First-principles data

* Fe3Co7 (space group Amm2), -1% biaxial strain in the (001) plane: SevenNet-0 (machine-learned potential) volume 10.8 Å³/atom
* InTe (space group R3m): PET-OMat-S+D3(BJ) (machine-learned potential) volume 35.2 Å³/atom; vs experiment: InTe (Fm-3m): volume = 29.22 Å³/atom (diffraction)
* W2Mo2SeTe7 (space group P3m1): rev-vdW-DF2 volume 24.8 Å³/atom
* YLu2F9 (space group P-3m1), +3% uniaxial strain along [11-20]: SevenNet-l3i5 (machine-learned potential) volume 14.5 Å³/atom
* ordered Ge0.125Si0.875 (space group R3): GFN1-xTB (tight binding) volume 20.5 Å³/atom
* SnO2 (space group R32): PET-OMAD-S (machine-learned potential) volume 25.8 Å³/atom; vs experiment: SnO2 (P42/mnm): volume = 11.91 Å³/atom (diffraction)
* Li2PtPdZn4 (space group R-3m), [11-20] axis strained uniaxially by -1%: PBEsol volume 13.3 Å³/atom
* Ta3Co3Ge2Si (space group P-6): PBEsol volume 13.5 Å³/atom
* TaVC2 (space group P4/mmm): PET-OMat-S (machine-learned potential) volume 10.3 Å³/atom
* Ru2Ni2GeSi3 (space group Pm): PET-OMat-S (machine-learned potential) volume 13.3 Å³/atom
* rock-salt NbN: PBE volume 10.7 Å³/atom; vs experiment: volume = 10.57 Å³/atom (diffraction)
* Al2Mo (space group Fmmm): PET-OMAD-S (machine-learned potential) volume 15.3 Å³/atom
* Cs2SnBr3I3 (space group R3m), ε_biax = -2% in the (11-20) plane: PBEsol volume 38.7 Å³/atom
* SnSi5Ge6 (space group P3m1): PET-MAD-S 1.6 (machine-learned potential) volume 22.5 Å³/atom
* PbSn4Se5 (space group I4/mmm), [100] axis strained uniaxially by +1.5%: PBEsol volume 26.8 Å³/atom
* MgZnO2 (space group R-3m), -0.8% biaxial strain in the (0001) plane: PBE volume 9.8 Å³/atom